Calculated properties

Compound	Space group	System	Theory	Remark	Result	measured
Ge(100)-(2×1):H with one H per dimer atom	-	reaction PCl3 → PCl2* + Cl*, 1.28 nm² periodic slab model	HSE06-D3(BJ)//r2SCAN+rVV10	not checked against measurements; other bonds change too	reaction energy with the products still adsorbed, referenced to the separated reactants 0.03 eV	-
clean (110) surface of tungsten	-	reaction butanal → C4H7O* + H* (by C-H scission), 1.13 nm² periodic slab model	r2SCAN+rVV10	not checked against measurements	ΔEr for forming the adsorbed products from the non-interacting reactants, with the surface annealed -3.08 eV	-
freestanding (11-20)-oriented α-Al2O3 (corundum structure, R-3c) film 6 cation layers thick	-	H2O adsorbed on both surfaces at 2 per 36 Å² each, indexed to lattice parameters 4.8, 4.8 and 13.0 Å	r2SCAN+rVV10	the same calculation in HSE06 missed its lab check; sensitive to the arrangement of H; the k-mesh can miss a band edge	IE from the bulk valence band edge (two-face mean) 6.50 eV	-
hexagonal Ti2AlC	P6_3/mmc	Cu_{C}	RPBE on r2SCAN geometries	not checked against measurements	heat of solution of copper (references: bulk Cu, diamond-phase carbon) 5.53 eV	-
an antiparallel bilayer of boron phosphide on MoS2 in AbA Ba stacking	-	sites lettered from the bottom, anions in capitals, strained to a common lattice	rev-vdW-DF2	not checked against measurements; sensitive to the choice of valence shells	vertical distance between the nearest atomic planes of adjacent layers 3.436 Å	-
orthorhombic YAlSi	Cmcm	r2SCAN-relaxed structure, a < c < b	LAK + Boltzmann transport with a constant mean free path	not checked against measurements	[ρ(B) − ρ(0)]/ρ(0) (orbital, B ⊥ J, mean of three axes, Bλ = 100 T nm) 1.3 %; [ρ(B) − ρ(0)]/ρ(0) (orbital, B ⊥ J, mean of three axes, Bλ = 1000 T nm) 38 %; three-axis-averaged longitudinal orbital magnetoresistance at Bλ = 100 T·nm 0.45 %; three-axis-averaged longitudinal orbital magnetoresistance at Bλ = 1000 T·nm 15 %	-
C at the symmetric Σ9 (114)[1-10] tilt GB in Cu (fcc)	-	interstitial solute, areal density 3.69 nm⁻²	PBEsol + Landauer transport	the same calculation in r2SCAN missed its lab check on pure metals' clean boundaries; a lower structure may exist; the solute changed the boundary's structure; may not be converged	solute-induced increase in specific grain boundary resistance 0.282 fΩ m²; resistance–area product (RA) 0.399 fΩ m²; mean electron reflectivity 31.2 %; Landauer conductance per unit area 0.7810 ×10¹⁵ S/m²	-
freestanding HfO2 membrane with (111) faces and 4 cation layers, derived from the polar oIII polymorph (Pca2_1)	-	P along c, 1 F⁻ adsorbed on the P+ surface and 1 F substituting for O on the P− surface per 45 Å²	one-shot HSE06 on r2SCAN+rVV10 orbitals and geometries	not checked against measurements; the k-mesh can miss a band edge	ionisation energy of the positively polarised face 8.37 eV; ionisation energy I of the surface with negative bound charge 7.78 eV; electron affinity (EA) on the face with positive polarisation charge 2.45 eV; electron affinity (negative polarization face) 1.86 eV; calculated VBM–CBM gap (counting any surface states) 5.9 eV	-
low-density a-InGaZnO4 (ρ = 5.24 g/cm³)	-	In atom (bonded to 5 O; 3.49 Å from the defect) at an O vacancy (charge 0; the missing O was bonded to 2 In and 1 Ga; nearest metals In at 2.4 Å, In at 2.5 Å, Ga at 3.1 Å, Ga at 3.4 Å and In at 3.5 Å)	r2SCAN meta-GGA	not checked against measurements; a learned potential made the glass; with the core hole its sign may differ	In 1s XPS binding energy shift (initial-state approximation) referenced to the mean of all In sites in the defect-free film 0.53 eV; In 1s binding energy shift without final-state effects, relative to the same atom in the absence of the defect 0.25 eV	-
wurtzite-type ZnO with beryllium substituted on 25% of the cation sites	-	zero pressure, one Zn36Be12O48 SQS	r2SCAN+rVV10	-	mass density ρ 5.436 g cm⁻³; effective polar phonon frequency normal to the c axis 456 cm⁻¹; effective polar optical phonon frequency parallel to the c axis 421 cm⁻¹	-
wurtzite-type GaN with scandium substituted on 33.3% of the cation sites	-	(0001) film, -1% biaxial strain, one Ga32Sc16N48 SQS, lowest-barrier unconstrained switching path found, 48 f.u.	r2SCAN+rVV10	not checked against measurements	energy barrier to polarisation reversal, ΔEb 90.3 meV per formula unit	-
N at the Σ11 (113)[1-10] STGB in fcc Ir	-	interstitial solute, areal density 8.16 nm⁻²	r2SCAN + Landauer transport	this method missed its lab check on pure metals' clean boundaries; may not be converged	solute-induced increase in specific grain boundary resistance 0.243 fΩ m²; resistance–area product (RA) 0.527 fΩ m²; mean electron reflectivity 51.8 %; Landauer conductance per unit area 0.9819 ×10¹⁵ S/m²	-
bare Mo(110)	-	C atom (bonded to H, 2 C and Co, and to 2 Mo of the surface) of intact adsorbed CoCp2, coverage 0.89 per nm²	PBEsol ΔSCF on r2SCAN+rVV10 geometries	not checked against measurements; partly dissociated, with a bond stretched by over 18%	EB(C 1s) + Φ(adsorbate-free surface) − EB(C 1s of C bonded to 4 H in gas-phase CH4) -1.11 eV	-
Ge-adatom defect on free-standing monolayer GeSe in the puckered phase	-	-	r2SCAN+rVV10 + SOC	an unsure charge correction; such values missed their lab check	charge-state transition level (−/2−) referenced to the VBM 1.75 eV; charge-state transition level (−/2−) under the CBM -0.19 eV; vacuum-referenced (-1/-2) charge transition level -3.22 eV	-
a-SiO2 with an OH site density of 4.1 sites/nm²	-	MoCl5 adsorbed on a full inhibitor layer of (3-aminopropyl)triethoxysilane (bound by APTES + H* → SiC7H18NO2* + C2H6O; 1.4 per nm²), less one molecule per cell,, 1.45 nm² surface unit cell, gas-phase pressure of 10 Pa	transition-state theory on r2SCAN+rVV10	not checked against measurements; one patch of a glass that a learned potential made; the slab has a lower form; with estimated vibrations	log10 of the equilibrium fractional coverage of the molecular (non-dissociated) precursor state at 400 °C, ignoring its reactions -2.8	-
bare W(110) against amorphous Si3N4 having 4.3 NH2 and 4.3 NH sites per nm²	-	initial uptake of tetrakis(dimethylamido)hafnium after the inhibitor butanal (100 Pa; a full layer wherever it stays), p_precursor = 10 Pa	transition-state theory on rev-vdW-DF2//r2SCAN+rVV10 (no better than guessing on published processes)	this method missed its lab check on sticking probabilities; first steps on ideal surfaces, not a film's selectivity; one patch of a glass that a learned potential made; the slab has a lower form; this approach missed its lab check on selectivity; uptake on W(110) may be too high	log10 of the uptake selectivity for W(110) over Si3N4 (ratio of rates) at 150 °C -16.2; log10 of the uptake selectivity for W(110) over Si3N4 (ratio of rates) at 250 °C -13.1; log10 of the uptake selectivity for W(110) over Si3N4 (ratio of rates) at 350 °C -11.0	-
amorphous oxide with a metal composition of In:Ga:Zn = 10:1:1	-	O atom (bonded to 3 In at 2.07 to 2.18 Å), defect-free, melt-quenched sample 1	LAK on r2SCAN geometries	such values missed their lab check; a learned potential made the glass	¹⁷O QCC (C_Q) 5.13 MHz	-
orthorhombic PdSn	Pnma	short axis b, intermediate axis a, long axis c	r2SCAN meta-GGA	-	lattice constant a 6.132 Å; b-axis length 3.925 Å; c lattice constant 6.466 Å	a = 6.13, b = 3.87, c = 6.32 Å (diffraction, on the paper's own axes)
a Si dangling bond (backed by two Si and one O) near the interface of Al2O3/SiO2 on Si(001)	-	0.6 Å into the Si from interface 1, the upper (001) face of Si against SiO2	TASK	one site in one model; the same calculation in HSE06 failed its lab check	effective U for charge state 0 1.11 eV	-
clean (0001) surface of ruthenium	-	reaction [C4H6O]H* + RuO4 → [C4H6O]ORuO2(OH)* at a full inhibitor layer of butanal (bound by butanal → C4H7O* + ½ H2; 3.8 per nm²), 1.57 nm² surface unit cell, gas-phase pressure of 10 Pa	transition-state theory on optB88-vdW//r2SCAN+rVV10	not checked against measurements; its electronic state is in doubt; the adsorbed precursor is ionized, so this holds only at about one per cell; with estimated vibrations	Arrhenius activation energy of the reaction from the adsorbed state at 250 °C 0.53 eV; log10 k_fwd (k_fwd in s⁻¹, adsorbed reactant) at 250 °C 6.3	-
interstitial O in a stack of monoclinic HfO2(010) between Pt(111) electrodes	-	2.9 Å inside the electrode from interface 1, 9.4×10¹³ per cm²	r2SCAN meta-GGA	one site in one model; only its sign was checked against measurements	electron barrier shift (positive for an increase in effective work function) 0.02 eV	-
amorphous silicon oxycarbide with 9% C and no H (modelled as Si42C10O64)	-	one HF molecule, at one cell's lowest site, centred 2.59 Å from the nearest atom of the undisturbed glass, closest contact H to O 1.68 Å	r2SCAN on r2SCAN+rVV10 geometries	not checked against measurements; the glass is a bond-switching model; for the intact gas, which may also react with the glass	incorporation energy relative to the isolated gas species (negative if bound) -0.41 eV	-
nonpolar orthorhombic Pbcn polymorph of Hf0.5Zr0.5O2 in which V occupies 6.25% of the metal positions and N occupies 3.12% of the anion positions	-	zero pressure, one Hf15Zr15V2O62N2 SQS	r2SCAN+rVV10	-	V/N_cation 36.06 Å³	-
V single atom on free-standing 1L h-BN with a four-atom vacancy cluster (one N plus three neighbours) terminated by 6 H, one per rim atom	-	transition state for permeation through the layer	r2SCAN+rVV10	-	vertical distance from the sheet midplane 0.38 Å; V Bader charge 0.38 e; Hirshfeld spin population of V, N↑ − N↓ 3.95 μB; total spin moment M_tot 5 μB; shortest vanadium–nitrogen distance 2.19 Å; energy penalty for distorting the sheet 0.96 eV	-